First-principles data

tetragonal LaSc5Zn6 (P4/mmm) / r²SCAN / ΔHf: -0.38 eV per atom
rhombohedral InCN2 (R-3m) / r²SCAN / ΔHf: 0.18 eV per atom
orthorhombic Fe3O4 (Imma) / r2SCAN+U / ΔHf: -1.65 eV per atom [experiment: Fe3O4 (cubic, Fd-3m): formation enthalpy = -1118 kJ/mol]
NaPdGeH (P4/nmm) / r²SCAN / ΔHf: -0.08 eV per atom
ZrRh3B (Pm-3m) / r²SCAN / ΔHf: -0.80 eV per atom
trigonal Th3C2As (P-3m1) / PBEsol / ΔHf: -0.64 eV per atom
β-SnSe / rev-vdW-DF2 / ΔHf: -0.46 eV per atom [experiment: formation enthalpy = -94.5 kJ/mol (β, 298 K)]
orthorhombic CaZnAs4 (F222) / r²SCAN / ΔHf: -0.47 eV per atom
BaUO2Br6 (P-1) / r²SCAN / ΔHf: -1.95 eV per atom
orthorhombic NiGeSe (Pca21) / r²SCAN / ΔHf: -0.30 eV per atom
tetragonal CaAg2SnPo4 (I-42m) / r2SCAN+rVV10 / ΔHf: -0.28 eV per atom
SrZn(SCN)4 (C2) / r²SCAN / ΔHf: -0.21 eV per atom
tetragonal CuIn3 (P4/mmm) / r²SCAN / ΔHf: 0.06 eV per atom
rock-salt SnS / HSE06 / ΔHf: -0.34 eV per atom [experiment: SnS (Pnma): formation enthalpy = -100 kJ/mol]
SrGaSbO (P63mc) / r²SCAN / ΔHf: -1.65 eV per atom
vysotskite (PdS) (P42/m) / r²SCAN / ΔHf: -0.47 eV per atom [experiment: formation enthalpy = -75 kJ/mol]